Computed values

Q: What does DFT-PBEsol give for gamma-VH2 (Fm-3m)?
A: The near-Fermi-level density of states (DOS, window half-width ≈ 0.2 eV) is 0.453 states/eV per atom, the mean Fermi velocity ⟨vF⟩ is 3.555 10⁵ m/s, the free-carrier plasma energy averaged over all directions is 5.169 eV and the directionally averaged resistivity–mean free path product is 7.051 10⁻¹⁶ Ω m².

Q: What does DFT-PBEsol give for Al2ScGaN4 (R-3m)?
A: The volume per atom is 9.3 Å3/atom.

When ScS (Fm-3m) at ambient pressure is measured, the volume is 17.23 Å³/atom (diffraction).
Task: estimate the PW91 result for rock-salt ScS (Fm-3m) (pressure: 4 GPa).
Answer: volume per atom 17.1 Å3/atom

Task: estimate the DFT-PBEsol result for TiVC (R3m).
Answer: lowest zone-center optical phonon frequency (negative if imaginary) 260.2 cm⁻¹